How well do first-principles methods describe Tl10Hg3Cl16 (I4/m)?

Volume. In the lab it is 29.49 Å³/atom (diffraction). Calculations give 28.19 Å³/atom with r2SCAN+rVV10.